orthorhombic SiS2 (+2.4% biaxial strain in the (001) plane) was studied in GW (G0W0@PBE), where its theoretical band gap equals 4.56 eV. AlB3As4 in Imm2 was studied in DFT-PBEsol (remark: doubtful), where its density of states within about 0.2 eV of the Fermi level equals 0.068 states/eV per atom. B3N2P in Imm2 (+4.5% shear strain between [001] and [100]) was studied in GFN1-xTB (tight binding) (remark: without LO-TO splitting), where its top optical phonon equals 992 cm⁻¹. Within DFT-HSE06, ilmenite-type MgTiO3 is found to have a theoretical smallest direct gap of 5.326 eV. Measurements on it find a band gap of 3.7 eV (298 K). Fe3Ge in Pm-3m was studied in DFT-PBEsol, where its volume equals 11.6 Å³ per atom. As measured, Fe3Ge (P63/mmc) has a volume of 12.21 Å³/atom (diffraction). Within r²SCAN+rVV10, MgI2 in R-3m (+1.5% biaxial strain in the (0001) plane) is found to have an energy relative to the unstrained cell of 2.782 meV/atom and a mean in-plane stress, positive in tension of 0.866 GPa. Bi2SbS3 in P3m1 was studied in PBE+D3(BJ), where its density equals 6.805 g/cm³, its mean distance to the nearest neighbour equals 2.802 Å, its lattice constant a equals 4.041 Å, its lattice constant c equals 21.95 Å and its mean distance from the S site to its first shell of neighbours equals 2.821 Å. InGaNAs in Pmm2 (-3% biaxial strain in the (100) plane) was studied in PET-OMat-S (machine-learned potential), where its volume equals 19.0 Å³ per atom. Within DFT (LDA), CuZnO2 in P-4m2 is found to have a net moment of 0.25 μB per atom. Within mBJ, Sr3ZrTi2O9 in P-3m1 (+0.75% shear strain between [11-20] and [0001]) is found to have a theoretical smallest direct gap of 3.443 eV. cubic Rb2MnF6 (-0.8% biaxial strain in the (111) plane) was studied in DFT-r2SCAN, where its largest spin moment on one atom equals 2.786 μB. NbV2In in Ama2 (+1.5% biaxial strain in the (001) plane, other dimensions held) was studied in DFT-PBE, where its mean distance to the nearest neighbour equals 2.651 Å, its shortest distance from Nb to its first shell of neighbours equals 2.615 Å and its longest distance from Nb to its first shell of neighbours equals 3.135 Å. ZnSnO3 in C2/m (-3% uniaxial strain along [001]) was studied in rigid-ion Morse (force field), where its energy relative to the unstrained cell equals 4.092 meV/atom and its uniaxial stress, positive in tension equals -3.501 GPa. Ga2AlAs3 in P6_3mc was studied in HSE06@PBE, where its theoretical band gap equals 1.54 eV. Within DFT-r2SCAN, KInCr2F10 in Pmma is found to have a largest spin moment on one atom of 2.830 μB. Within DFT-PBEsol, GaP in R-3m (-0.75% biaxial strain in the (0001) plane) (remark: doubtful) is found to have a mean electronic relative permittivity of 12.58 and a long-wavelength refractive index (mean over directions) of 3.547. In the lab, unstrained GaP (F-43m) shows a refractive index of 3.3 (at 1-2 THz). In the lab, unstrained GaP (cubic, F-43m) shows an electronic permittivity of 9.1.